Calculated properties

When NbCo6Ti5 (Cmmm, no. 65) is calculated with r2SCAN meta-GGA, the V/N is 13.5 A^3/atom.
When Sn4GeS4Se6 (P3m1, no. 156) (+2.4% uniaxial strain along [0001]) is calculated with HSE06+D3, the V/N is 25.1 A^3/atom.
As measured, unstrained ZrB12 (Fm-3m) has a volume of 7.81 Å³/atom (140 K, diffraction). When zirconium dodecaboride (Fm-3m, no. 225) (+2% biaxial strain in the (001) plane) is calculated with MACE-MPA-0 (machine-learned potential), the V/N is 8.0 A^3/atom.
When Mg4Sc6HfZr (I4/mmm) (+2% biaxial strain in the (001) plane) is calculated with HISS, the V/N is 23.8 A^3/atom.
We ran r2SCAN meta-GGA on In4Al2P3Sb2As (R3, no. 146) and found that its V/N is 27.1 A^3/atom.
When AgAlGeS4 (C2, no. 5) is calculated with DFT (PBEsol), the V/N is 22.0 A^3/atom.
We ran rev-vdW-DF2 on PN2Br5 (P1, no. 1) and found that its V/N is 31.3 A^3/atom.
When Zr4C3O (R-3m, no. 166) is calculated with HSE06 hybrid DFT, the V/N is 12.7 A^3/atom.
We ran PET-OMAD-S (machine-learned potential) on SrPdBr6 (R-3, no. 148) (-1% uniaxial strain along [1-100]) and found that its V/N is 29.3 A^3/atom.
When TiWCSi (R3m) (+2.4% biaxial strain in the (0001) plane) is calculated with DFT (PBEsol), the V/N is 13.1 A^3/atom.
We ran r²SCAN+D3(BJ) on CdY2Cu2 (P4/mbm, no. 127) and found that its V/N is 20.6 A^3/atom.
We ran DFT (PBEsol) on NiAuAgIn2 (P3m1, no. 156) (-3% uniaxial strain along [11-20]) and found that its V/N is 18.5 A^3/atom.
In experiments on NbS (P-6m2), the volume is 15.55 Å³/atom (diffraction). We ran GFN1-xTB (tight binding) on niobium monosulfide (I4_1md, no. 109) (remark: doubtful: it relaxed to a cell whose proportions differ from the given one's by over 8%) and found that its V/N is 16.5 A^3/atom.
When K2AuCuTe2 (C2/m) is calculated with HSE06 hybrid DFT, the V/N is 37.1 A^3/atom.
When Sc2Sn3N4 (P-3m1, no. 164) is calculated with vdW-DF3-opt1, the V/N is 14.4 A^3/atom.
When Na2ScTiO4 (P2/m) (+0.8% biaxial strain in the (001) plane) is calculated with MACE-MPA-0 (machine-learned potential), the V/N is 11.6 A^3/atom.
Measurements on CuAlO2 (P63/mmc) find a volume of 9.99 Å³/atom (diffraction). We ran vdW-DF-C09 on 2H-copper(I) aluminate (P6_3/mmc, no. 194) and found that its V/N is 10.0 A^3/atom.
When Ni5GaP (P4/mmm, no. 123) (-1.6% biaxial strain in the (100) plane) is calculated with HSE12, the V/N is 11.0 A^3/atom.
We ran r2SCAN meta-GGA on ZnSnCl6 (P3, no. 143) and found that its V/N is 24.2 A^3/atom.
When Sc4BiS3 (I4/mmm, no. 139) is calculated with r2SCAN meta-GGA, the V/N is 20.4 A^3/atom.
We ran DFT (PBEsol) on Ba2CaRuSe6 (I4/m, no. 87) (-1.2% biaxial strain in the (001) plane) and found that its V/N is 26.3 A^3/atom.
When VFe5S8 (Pm, no. 6) is calculated with DFT (PBEsol), the V/N is 14.9 A^3/atom.
We ran r2SCAN meta-GGA on Cu4InGaAl2S8 (Amm2) (+1% uniaxial strain along [100]) and found that its V/N is 19.1 A^3/atom.
We ran PET-OMat-S (machine-learned potential) on KPH (P1, no. 1) (+3% uniaxial strain along [100]) and found that its V/N is 26.7 A^3/atom.